Relaxed structures from a DFT study of interstitial Mg in SrBi2Ta2O9 (Cmc21)

They can include metastable forms and reference structures, such as a clean host or a free molecule. Learned potentials proposed many of the starting structures, and made any amorphous part.

A periodic cell (Bi16MgO72Sr8Ta16, charge +2), relaxed in r2SCAN with forces of up to 0.24 eV/Å left:
113
Lattice="0 0 -11.1166 0 11.1055 -5.5583 12.5713 -2.7764 0" pbc="T T T"
O 10.493 8.396 -15.485
O 1.704 8.403 -15.382
O 6.264 8.44 -15.116
O 3.945 7.314 -14.161
O 8.61 4.566 -14.056
O 0.015 6.704 -14.095
Ta 10.458 4.186 -14.009
Sr 12.554 6.944 -13.98
Ta 2.075 6.967 -13.985
Bi 4.998 4.013 -13.674
Bi 7.542 6.865 -13.642
Bi 4.974 9.515 -13.492
O 2.099 5.454 -12.769
O 10.465 2.718 -12.713
O 10.547 8.273 -12.726
O 1.732 2.692 -12.606
O 10.909 5.487 -12.622
O 1.713 8.26 -12.597
O 6.319 2.752 -12.476
O 6.264 5.486 -12.481
O 6.301 8.224 -12.329
O 8.651 6.595 -11.508
O 8.617 1.023 -11.376
O 3.98 3.823 -11.385
O 0.005 4.382 -11.292
O 3.962 9.318 -11.315
O 0.011 9.934 -11.274
Sr 12.564 -1.375 -11.209
Ta 10.462 1.381 -11.222
Ta 2.131 4.153 -11.236
Bi 7.619 4.344 -11.219
Sr 0.011 6.918 -11.198
Ta 10.486 6.923 -11.241
Ta 2.118 9.697 -11.21
Bi 7.487 -1.191 -10.784
Bi 5.111 1.661 -10.811
Bi 5.131 7.024 -10.717
O 2.16 0.099 -9.985
O 2.156 5.632 -9.968
O 10.478 2.825 -9.917
O 10.441 8.383 -9.945
O 10.84 0.031 -9.839
O 1.753 2.845 -9.834
O 6.517 2.892 -9.781
O 10.841 5.577 -9.845
O 1.729 8.377 -9.813
O 6.568 5.637 -9.715
O 6.233 0.096 -9.549
O 6.32 8.411 -9.517
O 8.591 -1.046 -8.488
O 0.037 1.18 -8.521
Ta 2.042 1.349 -8.461
Sr 12.566 1.379 -8.452
O 3.935 1.823 -8.501
O 0.05 6.677 -8.496
O 3.993 7.306 -8.529
Ta 10.443 -1.369 -8.445
Ta 10.549 4.169 -8.427
Ta 2.14 6.954 -8.446
Sr 0.013 9.718 -8.43
Mg 6.901 4.155 -8.347
O 8.722 4.52 -8.318
Bi 7.505 1.106 -8.005
Bi 4.999 9.57 -7.983
Bi 7.606 6.988 -7.939
Bi 4.288 3.849 -7.751
O 2.124 -0.125 -7.211
O 2.238 5.381 -7.225
O 10.453 8.258 -7.174
O 10.866 -0.044 -7.058
O 1.754 2.72 -7.056
O 10.53 2.691 -7.141
O 6.206 2.792 -7.002
O 6.334 5.473 -6.962
O 10.946 5.524 -7.048
O 1.727 8.227 -7.029
O 6.249 -0.114 -6.753
O 6.316 8.323 -6.756
O 8.627 6.619 -5.767
O 3.962 9.322 -5.769
O 8.583 1.015 -5.744
Ta 10.413 1.37 -5.669
O 3.895 3.732 -5.692
O 0.016 4.414 -5.749
Ta 10.491 6.94 -5.675
Ta 2.103 9.698 -5.667
O 0.029 9.983 -5.728
Sr 12.548 -1.43 -5.649
Ta 1.943 4.163 -5.589
Sr 12.551 4.179 -5.622
Bi 7.531 -1.249 -5.205
Bi 5.024 1.51 -5.168
Bi 7.521 4.409 -5.246
Bi 4.951 7.185 -5.184
O 2.124 0.098 -4.433
O 10.46 2.822 -4.369
O 2.108 5.662 -4.424
O 10.886 0.037 -4.295
O 10.854 5.593 -4.289
O 1.651 2.834 -4.245
O 6.301 2.88 -4.098
O 6.241 5.663 -4.069
O 6.259 0.058 -3.986
O 3.953 1.767 -3.071
O 8.615 -1.021 -2.974
Ta 10.476 -1.371 -2.895
O 0.013 1.125 -2.95
Ta 2.094 1.38 -2.877
Sr 12.533 1.403 -2.812
Bi 7.576 1.184 -2.461
O 2.153 -0.129 -1.663
O 10.867 -0.051 -1.507
O 6.248 -0.03 -1.219

A periodic cell (Bi16MgO72Sr8Ta16), relaxed in r2SCAN with forces of up to 0.41 eV/Å left:
113
Lattice="0 0 -11.1166 0 11.1055 -5.5583 12.5713 -2.7764 0" pbc="T T T"
O 10.458 8.415 -15.503
O 1.71 8.397 -15.395
O 6.258 8.408 -15.143
O 8.614 4.548 -14.152
O 0.021 6.735 -14.067
O 3.944 7.344 -14.133
Ta 10.434 4.204 -14.021
Ta 2.091 6.969 -13.999
Sr 12.568 6.962 -13.999
Bi 7.446 6.88 -13.72
Bi 5.104 3.976 -13.463
Bi 4.926 9.548 -13.514
O 10.53 2.717 -12.754
O 2.158 5.47 -12.748
O 10.512 8.292 -12.733
O 1.715 2.735 -12.61
O 10.84 5.534 -12.62
O 1.701 8.281 -12.614
O 6.257 5.578 -12.463
O 6.257 8.275 -12.368
O 6.263 2.545 -12.308
O 8.758 0.957 -11.505
Ta 10.653 1.323 -11.319
O 3.979 3.766 -11.33
O 0.057 4.432 -11.328
O 8.619 6.783 -11.297
O 3.911 9.304 -11.328
O 0.009 9.974 -11.309
Sr 0.052 1.342 -11.21
Ta 2.149 4.168 -11.231
Sr 12.56 4.187 -11.239
Ta 10.485 6.956 -11.247
Ta 2.063 9.731 -11.22
Mg 7.391 5.382 -10.943
Bi 7.504 -1.223 -10.794
Bi 4.902 1.525 -10.741
Bi 4.87 7.181 -10.701
Bi 8.13 2.901 -10.271
O 2.098 0.097 -9.965
O 10.554 2.833 -9.987
O 2.144 5.652 -9.97
O 10.53 8.421 -9.95
O 10.921 0.044 -9.867
O 10.887 5.621 -9.853
O 1.715 2.852 -9.84
O 1.66 8.389 -9.842
O 6.263 0.094 -9.587
O 6.214 8.488 -9.571
O 6.029 2.858 -9.501
O 6.166 5.789 -9.491
O 8.666 4.533 -8.568
O 3.913 7.398 -8.571
O 12.568 -1.608 -8.521
Ta 10.473 -1.349 -8.451
O 8.622 -1.001 -8.544
O 3.921 1.713 -8.504
O 0.011 6.7 -8.527
Ta 2.081 1.413 -8.435
Sr 0.002 4.18 -8.402
Ta 10.527 4.222 -8.422
Ta 2.076 6.975 -8.444
Sr 0.006 9.764 -8.419
Bi 4.991 4.068 -7.99
Bi 7.464 6.834 -7.993
Bi 4.989 9.637 -7.975
Bi 7.49 1.118 -7.877
O 2.092 -0.089 -7.188
O 10.46 2.716 -7.183
O 2.125 5.48 -7.197
O 10.498 8.271 -7.173
O 10.855 -0.015 -7.069
O 1.699 2.737 -7.051
O 10.894 5.519 -7.058
O 1.687 8.277 -7.049
O 6.259 5.496 -6.787
O 6.244 8.259 -6.795
O 6.274 2.772 -6.748
O 6.06 -0.151 -6.643
O 8.622 6.602 -5.767
O 3.947 9.359 -5.759
O 8.62 1.035 -5.663
Ta 10.457 1.397 -5.662
O 3.947 3.83 -5.718
Ta 2.106 4.174 -5.667
O 0.005 4.422 -5.737
Ta 10.454 6.96 -5.661
Ta 2.096 9.716 -5.663
O 0.006 9.962 -5.73
Sr 12.569 -1.369 -5.649
Sr 0.002 6.949 -5.61
Bi 7.51 4.321 -5.255
Bi 7.429 -1.245 -5.241
Bi 4.99 1.613 -5.176
Bi 4.962 7.112 -5.236
O 2.138 0.086 -4.406
O 10.491 2.877 -4.399
O 2.089 5.652 -4.402
O 10.893 0.063 -4.283
O 1.715 2.835 -4.288
O 10.88 5.618 -4.285
O 6.246 5.67 -4.077
O 6.226 0.104 -3.972
O 6.327 2.879 -3.992
O 8.648 -1.013 -2.952
O 0.043 1.141 -2.99
O 3.952 1.754 -2.99
Ta 10.477 -1.376 -2.922
Ta 2.099 1.418 -2.886
Sr 0.047 4.211 -2.939
Bi 7.534 1.209 -2.489
O 2.116 -0.079 -1.625
O 11.022 -0.062 -1.541
O 6.299 -0.126 -1.236

A periodic cell (Bi16MgO72Sr8Ta16, charge +1, atomic moments summing to 0.8 μB), relaxed in r2SCAN:
113
Lattice="0 0 -11.1166 0 11.1055 -5.5583 12.5713 -2.7764 0" pbc="T T T"
O 10.474 8.418 -15.513
O 1.694 8.388 -15.405
O 6.261 8.402 -15.098
O 12.57 3.948 -14.061
O 8.615 4.552 -14.124
O 3.938 7.331 -14.11
Ta 10.446 4.188 -14.024
Ta 2.08 6.966 -14.002
Sr -0.001 9.743 -14.017
Bi 7.513 6.825 -13.559
Bi 4.961 9.53 -13.531
Bi 5.212 4.009 -13.357
O 2.148 5.47 -12.751
O 10.525 8.301 -12.754
O 10.487 2.713 -12.745
O 1.728 2.742 -12.616
O 10.833 5.541 -12.638
O 1.702 8.286 -12.623
O 6.361 2.494 -12.269
O 6.252 8.257 -12.328
O 6.436 5.493 -12.235
O 8.757 0.9 -11.48
O 0.025 10.003 -11.353
Ta 10.684 1.309 -11.31
O 3.995 3.767 -11.283
Sr 12.569 4.183 -11.252
O 0.048 4.436 -11.337
O 8.652 6.88 -11.281
Ta 10.543 6.973 -11.264
O 3.932 9.315 -11.299
Sr 0.057 1.333 -11.23
Ta 2.164 4.16 -11.235
Ta 2.086 9.736 -11.228
Bi 7.489 -1.255 -10.764
Bi 4.861 1.485 -10.667
Bi 8.004 2.878 -10.651
Bi 4.861 7.18 -10.653
Mg 7.544 5.526 -10.561
O 2.077 0.09 -9.982
O 10.471 2.795 -9.999
O 2.119 5.658 -9.98
O 10.584 8.425 -9.957
O 10.949 0.027 -9.88
O 1.702 2.854 -9.854
O 10.924 5.625 -9.898
O 1.636 8.4 -9.857
O 6.243 0.077 -9.59
O 6.114 2.838 -9.518
O 6.219 8.485 -9.545
O 6.096 5.823 -9.338
O 8.628 4.621 -8.902
O 3.924 1.711 -8.584
O 3.869 7.423 -8.572
Ta 10.467 -1.347 -8.465
O 8.624 -0.99 -8.546
O 0.019 1.168 -8.518
O 12.519 3.927 -8.546
Ta 10.452 4.217 -8.495
Ta 2.036 6.98 -8.46
Ta 2.066 1.409 -8.441
Sr 0.009 4.187 -8.415
Sr 12.555 6.989 -8.427
Bi 5.058 4.096 -7.987
Bi 4.953 9.621 -7.963
Bi 7.501 1.179 -7.872
Bi 7.455 6.899 -7.841
O 2.138 -0.086 -7.201
O 10.357 2.748 -7.213
O 2.097 5.487 -7.208
O 10.473 8.278 -7.181
O 10.867 -0.003 -7.097
O 1.723 2.741 -7.061
O 10.775 5.52 -7.102
O 1.652 8.281 -7.065
O 6.184 -0.12 -6.755
O 6.303 2.748 -6.745
O 6.275 5.483 -6.69
O 6.191 8.254 -6.742
O 8.603 1.013 -5.771
O 12.546 1.658 -5.77
O 12.549 7.164 -5.762
O 3.929 9.347 -5.761
Sr 0.003 1.429 -5.66
Ta 10.452 1.403 -5.695
O 3.956 3.853 -5.713
Ta 2.118 4.184 -5.679
O 8.588 6.647 -5.714
Ta 10.447 6.958 -5.668
Ta 2.084 9.706 -5.676
Sr 12.538 4.181 -5.649
Bi 7.448 -1.298 -5.266
Bi 4.984 1.642 -5.157
Bi 7.529 4.328 -5.156
Bi 4.962 7.074 -5.13
O 2.131 0.098 -4.415
O 10.453 2.875 -4.415
O 2.069 5.657 -4.412
O 10.857 0.076 -4.305
O 1.709 2.844 -4.303
O 10.862 5.609 -4.304
O 6.221 0.082 -4.036
O 6.334 2.862 -3.958
O 6.251 5.645 -3.938
O 8.64 -1.042 -3
O 0.037 1.168 -2.981
O 3.962 1.769 -3.002
Sr 0.045 4.197 -2.952
Ta 10.49 -1.381 -2.935
Ta 2.112 1.425 -2.896
Bi 7.556 1.084 -2.569
O 2.111 -0.075 -1.636
O 10.999 -0.058 -1.558
O 6.32 -0.171 -1.279

A periodic cell (Bi16MgO72Sr8Ta16, charge +2), relaxed in r2SCAN:
113
Lattice="0 0 -11.1166 0 11.1055 -5.5583 12.5713 -2.7764 0" pbc="T T T"
O 10.433 8.484 -15.535
O 1.718 8.397 -15.387
O 6.316 8.443 -15.135
O 8.616 4.537 -14.098
O 0.016 6.741 -14.06
O 3.972 7.354 -14.135
Ta 10.476 4.201 -14.009
Ta 2.13 6.988 -13.986
Sr 0.013 9.745 -13.967
Bi 5.055 9.585 -13.555
Bi 7.513 6.706 -13.391
O 10.465 2.707 -12.755
O 2.112 5.514 -12.699
O 10.447 8.243 -12.749
O 1.72 2.778 -12.602
O 10.85 5.49 -12.578
O 1.759 8.316 -12.6
O 6.035 5.517 -12.451
O 6.196 2.778 -12.426
O 6.294 8.307 -12.301
O 8.608 6.573 -11.352
Ta 10.601 1.328 -11.25
O 12.556 1.677 -11.278
O 12.555 7.187 -11.307
Sr 0.024 1.36 -11.197
O 3.941 3.835 -11.206
Ta 2.112 4.187 -11.206
Ta 10.447 6.927 -11.221
Sr 0.022 6.992 -11.209
O 3.954 9.489 -11.247
Ta 2.071 9.763 -11.211
O 8.632 1.401 -11.109
Mg 5.726 4.408 -10.913
Bi 5.101 1.421 -10.801
Bi 4.893 7.351 -10.756
Bi 7.577 -1.263 -10.687
Bi 8.39 3.587 -10.712
O 10.483 2.984 -10.044
O 10.434 8.456 -9.982
O 2.095 0.088 -9.936
O 2.097 5.658 -9.921
O 10.876 0.108 -9.803
O 1.675 2.848 -9.834
O 6.389 2.911 -9.761
O 10.847 5.668 -9.781
O 1.687 8.401 -9.838
O 6.287 0.062 -9.518
O 5.992 5.751 -9.54
O 6.296 8.479 -9.536
O 8.65 4.33 -8.653
O 3.975 1.731 -8.555
O 12.551 -1.605 -8.509
O 8.63 -0.974 -8.536
Ta 2.129 1.432 -8.451
O 12.556 3.941 -8.507
O 3.924 7.49 -8.496
Ta 10.498 -1.372 -8.407
Sr 0.035 4.179 -8.379
Ta 10.569 4.213 -8.368
Ta 2.112 7.007 -8.428
Sr 0.006 9.791 -8.405
Bi 7.374 6.755 -8.183
Bi 7.619 1.19 -7.916
Bi 5.019 9.6 -7.905
Bi 4.988 3.976 -7.837
O 2.085 -0.03 -7.153
O 10.501 2.673 -7.203
O 2.15 5.518 -7.161
O 10.424 8.242 -7.193
O 1.733 2.758 -7.06
O 10.882 -0.049 -7.023
O 10.82 5.506 -7.003
O 1.652 8.305 -7.044
O 6.319 2.662 -6.793
O 6.269 5.46 -6.792
O 6.322 8.25 -6.803
O 6.295 -0.074 -6.748
O 8.635 1.029 -5.783
O 3.977 3.818 -5.769
O 3.948 9.379 -5.786
Ta 2.098 4.186 -5.656
O 0.029 4.43 -5.731
O 8.598 6.562 -5.662
O 12.558 7.196 -5.721
Ta 2.08 9.727 -5.655
Sr 0.019 1.397 -5.635
Ta 10.492 1.389 -5.647
Sr 0.012 6.976 -5.585
Ta 10.419 6.979 -5.631
Bi 5.051 1.486 -5.259
Bi 7.585 -1.212 -5.177
Bi 7.621 4.422 -5.24
Bi 5.041 7.135 -5.214
O 2.007 0.1 -4.355
O 10.483 2.897 -4.422
O 2.129 5.636 -4.364
O 10.878 0.094 -4.252
O 1.72 2.852 -4.273
O 10.868 5.654 -4.245
O 6.334 2.837 -4.055
O 6.303 0.133 -4.001
O 6.24 5.586 -4.047
O 8.616 -0.958 -3.014
O 3.954 1.713 -3.039
O 12.533 -1.559 -2.905
Ta 10.449 -1.397 -2.912
Ta 2.114 1.437 -2.871
Sr 0.026 4.205 -2.889
Bi 5.016 4.037 -2.729
Bi 7.483 1.312 -2.501
O 2.092 -0.038 -1.594
O 10.78 -0.055 -1.449
O 6.325 -0.007 -1.158

A periodic cell (Bi36MgO162Sr18Ta36, charge +2), relaxed in r2SCAN:
253
Lattice="12.5713 8.3291 0 12.5713 -8.3291 0 0 0 -16.6749" pbc="T T T"
Bi 7.514 -1.199 -16.305
Bi 17.614 -1.249 -16.258
Bi 5.011 1.567 -16.31
Bi 20.119 1.639 -16.293
Bi 7.538 4.315 -16.29
Bi 17.565 4.382 -16.311
O 10.485 -2.694 -15.528
O 14.684 -2.678 -15.545
O 2.123 0.085 -15.524
O 23.036 0.074 -15.517
O 10.458 2.847 -15.522
O 14.647 2.876 -15.531
O 10.88 -5.502 -15.404
O 14.273 -5.496 -15.393
O 10.883 0.064 -15.414
O 14.188 0.065 -15.38
O 10.856 5.606 -15.399
O 14.272 5.612 -15.385
O 18.886 0.103 -15.153
O 6.28 -2.668 -15.114
O 18.843 -2.699 -15.089
O 6.244 0.096 -15.104
O 6.293 2.863 -15.111
O 18.828 2.898 -15.134
O 16.505 -1.002 -14.183
O 21.192 1.789 -14.155
O 12.567 -7.182 -14.081
O 12.573 -1.64 -14.071
O 8.616 -1.007 -14.13
O 3.95 1.774 -14.101
O 12.561 3.927 -14.081
O 8.612 4.536 -14.108
O 16.513 4.533 -14.15
Ta 10.47 -6.928 -14.014
Ta 14.673 -6.93 -14.004
Sr 12.563 -4.162 -13.983
Ta 10.461 -1.377 -14.02
Ta 14.648 -1.392 -14.008
Ta 10.466 4.181 -14.009
Ta 14.658 4.195 -13.993
Sr 12.558 6.954 -13.988
Sr 12.526 1.407 -13.934
Bi 17.601 1.219 -13.55
Bi 7.535 -4.306 -13.533
Bi 17.591 -4.347 -13.521
Bi 20.138 -1.573 -13.521
Bi 5.015 -1.54 -13.531
Bi 7.53 1.217 -13.531
O 14.698 -2.864 -12.753
O 14.679 2.691 -12.757
O 10.443 -2.854 -12.75
O 2.111 -0.086 -12.744
O 23.011 -0.072 -12.738
O 10.447 2.696 -12.739
O 10.86 -5.606 -12.623
O 14.267 -5.609 -12.617
O 10.855 -0.056 -12.623
O 14.281 -0.061 -12.623
O 10.861 5.501 -12.621
O 14.264 5.495 -12.61
O 18.87 -0.096 -12.367
O 18.851 2.675 -12.368
O 6.282 -2.865 -12.343
O 18.846 -2.87 -12.33
O 6.259 -0.091 -12.335
O 6.3 2.687 -12.326
O 8.61 -4.535 -11.344
O 16.522 -4.546 -11.33
O 12.565 -3.919 -11.308
O 3.942 -1.78 -11.335
O 21.186 -1.77 -11.339
O 8.605 1.001 -11.328
O 16.526 1.012 -11.35
O 12.563 1.626 -11.308
O 12.565 7.19 -11.304
Sr 12.562 -6.945 -11.209
Ta 10.463 -4.172 -11.238
Ta 14.671 -4.183 -11.229
Sr 12.565 -1.392 -11.21
Ta 10.452 1.377 -11.228
Ta 14.676 1.377 -11.238
Sr 12.557 4.155 -11.202
Ta 10.466 6.934 -11.227
Ta 14.666 6.935 -11.224
Bi 7.527 -1.202 -10.753
Bi 17.602 -1.228 -10.789
Bi 20.108 1.57 -10.799
Bi 7.537 4.322 -10.77
Bi 17.569 4.355 -10.772
Bi 5.017 1.563 -10.741
O 10.449 -2.697 -9.964
O 14.689 -2.693 -9.973
O 2.133 0.083 -9.963
O 23.015 0.078 -9.954
O 10.436 2.854 -9.958
O 14.685 2.86 -9.974
O 10.856 -5.498 -9.844
O 14.271 -5.497 -9.841
O 10.862 0.055 -9.844
O 14.278 0.062 -9.847
O 10.862 5.609 -9.841
O 14.259 5.611 -9.839
O 6.275 -2.688 -9.562
O 18.843 -2.687 -9.572
O 6.263 0.097 -9.553
O 18.858 0.104 -9.618
O 6.299 2.868 -9.553
O 18.838 2.87 -9.606
O 16.526 -0.982 -8.57
O 16.516 4.542 -8.567
O 12.583 -7.19 -8.542
Ta 10.471 -6.92 -8.453
Ta 14.669 -6.932 -8.453
O 12.58 -1.615 -8.544
Ta 10.466 -1.369 -8.463
Ta 14.673 -1.372 -8.463
O 8.61 -1.022 -8.544
O 3.947 1.797 -8.549
O 21.193 1.782 -8.495
O 12.558 3.917 -8.536
Ta 14.665 4.178 -8.458
O 8.615 4.57 -8.539
Sr 12.573 -4.144 -8.445
Sr 12.569 1.396 -8.438
Ta 10.471 4.18 -8.45
Sr 12.568 6.95 -8.425
Bi 7.54 -4.257 -8.081
Bi 17.571 1.22 -8.108
Bi 17.593 -4.333 -7.984
Bi 20.151 -1.602 -8.034
Bi 7.527 1.212 -7.983
Bi 4.998 -1.583 -7.942
O 14.689 -2.857 -7.193
O 10.515 -2.833 -7.181
O 2.126 -0.079 -7.177
O 23.047 -0.066 -7.168
O 10.438 2.704 -7.173
O 14.659 2.697 -7.191
O 10.92 -5.606 -7.068
O 14.259 -5.605 -7.066
O 14.266 -0.057 -7.07
O 10.863 -0.044 -7.074
O 10.887 5.497 -7.065
O 14.269 5.495 -7.066
O 18.892 -0.028 -6.889
O 18.842 2.707 -6.896
O 6.315 -2.87 -6.777
O 18.841 -2.821 -6.784
O 6.251 -0.08 -6.773
O 6.306 2.708 -6.779
O 8.652 -4.524 -5.93
O 16.527 -4.555 -5.794
O 3.956 -1.803 -5.786
O 21.206 -1.777 -5.814
O 8.611 0.989 -5.764
O 16.526 1.017 -5.811
Sr 12.584 -6.965 -5.663
Ta 10.486 -4.174 -5.693
Ta 14.678 -4.189 -5.694
O 12.581 -3.918 -5.723
Sr 12.555 -1.393 -5.688
Ta 10.462 1.375 -5.681
Ta 14.681 1.369 -5.691
O 12.557 1.617 -5.738
Sr 12.577 4.145 -5.654
Ta 10.479 6.922 -5.673
Ta 14.684 6.917 -5.673
O 12.585 7.172 -5.738
Bi 20.192 1.57 -5.619
Bi 17.696 -1.13 -5.264
Bi 7.528 -1.193 -5.22
Bi 5.02 1.574 -5.213
Bi 7.524 4.338 -5.223
Bi 17.696 4.264 -5.152
O 10.439 -2.708 -4.395
O 14.704 -2.699 -4.415
O 2.15 0.065 -4.4
O 23.047 0.056 -4.386
O 10.453 2.839 -4.389
O 14.683 2.838 -4.402
O 10.847 -5.51 -4.295
O 14.298 -5.503 -4.287
O 10.854 0.032 -4.287
O 14.281 0.053 -4.29
O 10.877 5.588 -4.285
O 14.276 5.59 -4.276
O 19.056 0.122 -4.196
O 19.116 2.856 -4.126
O 6.316 -2.686 -3.96
O 18.828 -2.699 -4.003
O 6.247 0.083 -4.001
O 6.302 2.858 -4
O 12.607 -7.184 -2.991
O 12.578 -1.628 -2.968
O 8.585 -1.038 -2.968
O 3.973 1.773 -2.985
O 16.537 4.519 -3.009
O 8.615 4.564 -2.989
Ta 10.544 -6.939 -2.894
Sr 12.57 -4.177 -2.889
Ta 10.422 -1.372 -2.902
Ta 14.576 -1.43 -2.919
O 16.481 -0.984 -2.946
Ta 2.124 1.395 -2.896
Sr 12.548 1.397 -2.912
O 12.571 3.908 -2.932
Ta 10.474 4.173 -2.894
Ta 14.69 4.174 -2.9
Sr 12.582 6.934 -2.87
Mg 19.459 1.374 -2.751
O 21.285 1.738 -2.821
Bi 17.574 -4.351 -2.414
Bi 7.595 -4.124 -2.38
Bi 20.106 -1.685 -2.437
Bi 5.007 -1.525 -2.425
Bi 7.49 1.238 -2.44
Bi 16.852 1.032 -2.213
O 10.473 -2.852 -1.629
O 14.671 -2.879 -1.645
O 2.125 -0.094 -1.63
O 23.119 -0.087 -1.613
O 14.771 2.638 -1.65
O 10.426 2.693 -1.619
O 10.941 -5.6 -1.5
O 14.277 -5.62 -1.501
O 10.854 -0.049 -1.507
O 14.292 -0.04 -1.524
O 10.855 5.497 -1.503
O 14.295 5.468 -1.492
O 18.74 0.013 -1.44
O 18.912 2.722 -1.37
O 18.832 -2.886 -1.197
O 6.301 -2.799 -1.2
O 6.233 -0.064 -1.223
O 6.289 2.692 -1.221
O 8.636 -4.509 -0.207
O 16.522 -4.539 -0.221
O 12.585 -3.915 -0.182
O 3.954 -1.784 -0.211
O 21.179 -1.753 -0.22
O 8.571 1.032 -0.185
O 12.562 1.664 -0.233
O 12.592 7.147 -0.174
Sr 12.584 -6.972 -0.082
Ta 10.499 -4.187 -0.121
Ta 14.668 -4.185 -0.111
Sr 12.539 -1.418 -0.096
Ta 23.021 -1.396 -0.119
O 16.431 0.944 -0.145
Ta 10.4 1.374 -0.121
Sr 12.539 4.205 -0.085
Ta 14.666 6.928 -0.108
Ta 14.494 1.398 -0.05
